Calculated properties

PBEsol on HSE06 bands + SOC predicts that AlGaN₂ (space group Pmc2₁) (-2% (001) biaxial strain) has a directionally averaged electron mobility at 300 K of 924.5 cm2/V·s, an electron mobility (strain-plane average, 300 K) of 939.2 cm2/V·s, a μe,⊥(300 K) along the strain-plane normal of 895.2 cm2/V·s, a directionally averaged hole mobility at 300 K of 49.33 cm2/V·s, a ⟨μh⟩ in the strained plane (300 K) of 61.26 cm2/V·s and a 300 K hole mobility in the direction normal to the strained plane of 25.48 cm2/V·s. In experiments on Al0.5Ga0.5N (alloy, P63mc), the electron mobility is 33.6 cm²/(V s) (film, doped, 1.4e+18 carriers per cm³, 295 K, Hall mobility, van der Pauw Hall effect). In experiments on Al0.5Ga0.5N (alloy, wurtzite, P63mc), the hole mobility is 2.7 cm²/(V s) (film, 2.2e+17 carriers per cm³, p-type, Mg-doped, on AlN/sapphire template).
PBEsol on HSE06 bands + SOC predicts that AlB₂N₃ (space group P3m1) has a directionally averaged electron mobility at 300 K of 350.9 cm2/V·s, an electron mobility perpendicular to the c axis at 300 K of 294.4 cm2/V·s, an electron mobility μe in the c direction at 300 K of 463.9 cm2/V·s, a directionally averaged hole mobility at 300 K of 40.89 cm2/V·s, a 300 K ab-plane hole mobility μh of 56.70 cm2/V·s and a 300 K hole mobility along the crystallographic c axis of 9.291 cm2/V·s.
PBEsol on HSE06 bands + SOC gives CuPt-ordered Ga₂PAs (space group R3m) (+0.5% (0001) biaxial strain) a directionally averaged electron mobility at 300 K of 1777 cm2/V·s, an electron mobility (strain-plane average, 300 K) of 2099 cm2/V·s, a directionally averaged hole mobility at 300 K of 392.7 cm2/V·s and a ⟨μh⟩ in the strained plane (300 K) of 498.2 cm2/V·s. Measurements on GaP0.5As0.5 (alloy, F-43m) find an electron mobility of 250 cm²/(V s) (single crystal, film, 1.5e+17 carriers per cm³, 300 K, epitaxial, n-type, Se, Te or Sn doped).
PBEsol on HSE06 bands + SOC gives InCdPS (space group R3m) (+2.4% uniaxial deformation along [0001]) (remark: doubtful) a directionally averaged electron mobility at 300 K of 1173 cm2/V·s, an electron mobility parallel to the applied stress at 300 K of 1200 cm2/V·s, a mean transverse electron mobility (⊥ to the loading axis, 300 K) of 1159 cm2/V·s, a directionally averaged hole mobility at 300 K of 92.22 cm2/V·s, a hole mobility parallel to the applied stress at 300 K of 23.94 cm2/V·s and an average hole mobility perpendicular to the stress at 300 K of 126.4 cm2/V·s.
PBEsol on HSE06 bands + SOC gives ZnLiNaSe₂ (space group P3m1) a directionally averaged electron mobility at 300 K of 241.8 cm2/V·s, an electron mobility perpendicular to the c axis at 300 K of 264.9 cm2/V·s and an electron mobility μe in the c direction at 300 K of 195.7 cm2/V·s.
PBEsol on HSE06 bands + SOC predicts that InSi₂HS (space group P3m1) (remark: doubtful) has a directionally averaged electron mobility at 300 K of 304.9 cm2/V·s and an electron mobility perpendicular to the c axis at 300 K of 321.3 cm2/V·s.
PBEsol on HSE06 bands + SOC gives 4H-SnS2 (space group P63mc) (-2.4% uniaxial strain along [11-20]) a directionally averaged electron mobility at 300 K of 101.2 cm2/V·s, an electron mobility parallel to the applied stress at 300 K of 92.06 cm2/V·s and a mean transverse electron mobility (⊥ to the loading axis, 300 K) of 105.7 cm2/V·s. Measurements on unstrained SnS2 (P-3m1) find an electron mobility of 50 cm²/(V s) (single crystal).
PBEsol on HSE06 bands + SOC gives SrBaSSe (space group R3m) a directionally averaged electron mobility at 300 K of 42.30 cm2/V·s, an electron mobility perpendicular to the c axis at 300 K of 42.37 cm2/V·s and an electron mobility μe in the c direction at 300 K of 42.15 cm2/V·s.
PBEsol on HSE06 bands + SOC gives cubic ZnSe (+1.5% uniaxial deformation along [110]) a directionally averaged electron mobility at 300 K of 732.2 cm2/V·s, an electron mobility parallel to the applied stress at 300 K of 736.5 cm2/V·s, a mean transverse electron mobility (⊥ to the loading axis, 300 K) of 730.1 cm2/V·s, a directionally averaged hole mobility at 300 K of 74.29 cm2/V·s, a hole mobility parallel to the applied stress at 300 K of 50.80 cm2/V·s and an average hole mobility perpendicular to the stress at 300 K of 86.03 cm2/V·s. As measured, ZnSe (F-43m) has a hole mobility of 28 cm²/(V s) (300 K, undoped). As measured, unstrained ZnSe (F-43m) has an electron mobility of 600 cm²/(V s) (295 K).
PBEsol on HSE06 bands + SOC gives Al₂GaBP₄ (space group P3m1) (+1% (0001) biaxial strain) a directionally averaged electron mobility at 300 K of 345.4 cm2/V·s, an electron mobility (strain-plane average, 300 K) of 507.9 cm2/V·s, a μe,⊥(300 K) along the strain-plane normal of 20.35 cm2/V·s, a directionally averaged hole mobility at 300 K of 122.3 cm2/V·s, a ⟨μh⟩ in the strained plane (300 K) of 161.4 cm2/V·s and a 300 K hole mobility in the direction normal to the strained plane of 44.15 cm2/V·s.
PBEsol on HSE06 bands + SOC gives Al₂GaAs₂P (space group I4̄m2) a directionally averaged electron mobility at 300 K of 382.9 cm2/V·s, an electron mobility perpendicular to the c axis at 300 K of 346.6 cm2/V·s, an electron mobility μe in the c direction at 300 K of 455.6 cm2/V·s, a directionally averaged hole mobility at 300 K of 253.9 cm2/V·s, a 300 K ab-plane hole mobility μh of 275.1 cm2/V·s and a 300 K hole mobility along the crystallographic c axis of 211.7 cm2/V·s.
PBEsol on HSE06 bands + SOC predicts that wurtzite InN (space group P63mc) (-1.5% biaxial strain in the (10-10) plane) has a directionally averaged electron mobility at 300 K of 4861 cm2/V·s, an electron mobility (strain-plane average, 300 K) of 4740 cm2/V·s, a μe,⊥(300 K) along the strain-plane normal of 5104 cm2/V·s, a directionally averaged hole mobility at 300 K of 83.50 cm2/V·s, a ⟨μh⟩ in the strained plane (300 K) of 101.2 cm2/V·s and a 300 K hole mobility in the direction normal to the strained plane of 48.03 cm2/V·s. In the lab, unstrained InN (wurtzite, P63mc) shows an electron mobility of 3200 cm²/(V s) and a hole mobility of 30 cm²/(V s) (300 K).
PBEsol on HSE06 bands + SOC predicts that w-AlN (-1.6% (112̄0) biaxial strain) has a directionally averaged electron mobility at 300 K of 696.6 cm2/V·s, an electron mobility (strain-plane average, 300 K) of 621.7 cm2/V·s, a μe,⊥(300 K) along the strain-plane normal of 846.2 cm2/V·s, a directionally averaged hole mobility at 300 K of 72.94 cm2/V·s, a ⟨μh⟩ in the strained plane (300 K) of 91.22 cm2/V·s and a 300 K hole mobility in the direction normal to the strained plane of 36.38 cm2/V·s. Measurements on unstrained AlN (P63mc) find an electron mobility of 426 cm²/(V s). Measurements on unstrained AlN (wurtzite, P63mc) find a hole mobility of 14 cm²/(V s) (highest value).
PBEsol on HSE06 bands + SOC gives SrSbH (space group R3m) a directionally averaged electron mobility at 300 K of 77.34 cm2/V·s, an electron mobility perpendicular to the c axis at 300 K of 71.08 cm2/V·s, an electron mobility μe in the c direction at 300 K of 89.87 cm2/V·s, a directionally averaged hole mobility at 300 K of 217.1 cm2/V·s, a 300 K ab-plane hole mobility μh of 249.2 cm2/V·s and a 300 K hole mobility along the crystallographic c axis of 153.0 cm2/V·s.
PBEsol on HSE06 bands + SOC gives α-NaFeO2-type HfSrN₂ (space group R3̄m) (-1% (0001) biaxial strain) a directionally averaged electron mobility at 300 K of 364.9 cm2/V·s, an electron mobility (strain-plane average, 300 K) of 368.6 cm2/V·s, a μe,⊥(300 K) along the strain-plane normal of 357.4 cm2/V·s, a directionally averaged hole mobility at 300 K of 169.4 cm2/V·s, a ⟨μh⟩ in the strained plane (300 K) of 209.7 cm2/V·s and a 300 K hole mobility in the direction normal to the strained plane of 88.85 cm2/V·s.
PBEsol on HSE06 bands + SOC gives ScGaAlN3 (space group I4mm) a directionally averaged electron mobility at 300 K of 210.2 cm2/V·s, an electron mobility perpendicular to the c axis at 300 K of 314.6 cm2/V·s, an electron mobility μe in the c direction at 300 K of 1.542 cm2/V·s, an electron mobility parallel to the applied stress at 300 K of 1.542 cm2/V·s, a mean transverse electron mobility (⊥ to the loading axis, 300 K) of 314.6 cm2/V·s and a directionally averaged hole mobility at 300 K of 158.6 cm2/V·s.